First-principles data

L10 NiFe (P4/mmm); r2SCAN; net magnetization: 1.74 μB per atom; vs observed: NiFe (alloy, Fm-3m): saturation moment per atom = 1.64 μB (magnetic induction)
rhombohedral cobalt palladium antimonide Co3PdSb8 (R-3); PBE; largest single-site spin moment (m_max): 0.000 μB
rhombohedral intermetallic Fe2CoNi (R3m); EAM (force field); elastic tensor component C44: 40.55 GPa
tetragonal ordered Hf0.5Zr0.5N (P4/mmm); MACE-MPA-0 (machine-learned potential); elastic tensor component C44: 99.59 GPa; Poisson's ratio from the Hill-averaged bulk and shear moduli: 0.298; longitudinal sound velocity v_l (polycrystalline): 6.463 km/s; S-wave velocity of the polycrystalline material: 3.466 km/s; Debye temperature (elastic): 504.2 K
MgPbO2, sheet, +3% biaxial strain in its plane; PBEsol (remark: doubtful); valence band maximum below the vacuum level: 4.65 eV
YbBi2O4Cl (P4/mmm); MACE-MPA-0 (machine-learned potential); cell volume per atom: 17.7 Å^3/atom; vs observed: volume = 16.21 Å³/atom (diffraction)
tetragonal intermetallic Nb2PtCu (P4/mmm); LDA (remark: doubtful); average Fermi velocity: 3.049 10⁵ m/s
tetragonal PZT 50/50 (P4mm); PBE; cell parameter a: 5.673 angstrom; cell parameter along the c axis: 4.432 angstrom; mass per unit volume: 7.561 g/cm3; average distance from each atom to its closest neighbor: 2.047 angstrom
hexagonal germanium selenide (P63mc); LDA; energy difference ΔE with respect to the R3m phase: 183.7 meV per atom
trigonal Ga4Al4P7As (P3m1), under uniaxial strain of -1% in the [0001] direction; PBE0@PBE; theoretical band gap: 2.58 eV
Al5P4As (R3m); SevenNet-l3i5+D3(BJ) (machine-learned potential) (remark: without LO-TO splitting); maximum zone-center phonon frequency (no LO-TO splitting): 441 cm^-1
Ga2AlN3 (P63mc), -3% biaxial strain in the (10-10) plane; MACE-MPA-0 (machine-learned potential); strain energy per atom: 23.05 meV per atom; ⟨σ_∥⟩ (tension positive): -11.06 GPa
rhombohedral ordered Cd0.5Zn0.5Te (R3m), under biaxial strain of -4.5% in the (0001) plane; PBEsol; ⟨σ_∥⟩ (tension positive): -4.189 GPa
rhombohedral LuAP (R3c); PBEsol; ε_s: 19.2; vs observed: LuAlO3 (hexagonal): static permittivity = 10 (film, accumulation capacitance)
cobalt(II) selenide, 2D sheet; PBE; net magnetization: 0.22 μB per atom
monoclinic intermetallic AuCu3Sn4 (P2/m), +1.6% (001) biaxial strain, out-of-plane dimension fixed; PBE; average distance from each atom to its closest neighbor: 2.700 angstrom; distance from gold to the closest atom in its first coordination shell: 2.653 angstrom; longest Au bond length in the first coordination shell: 2.890 angstrom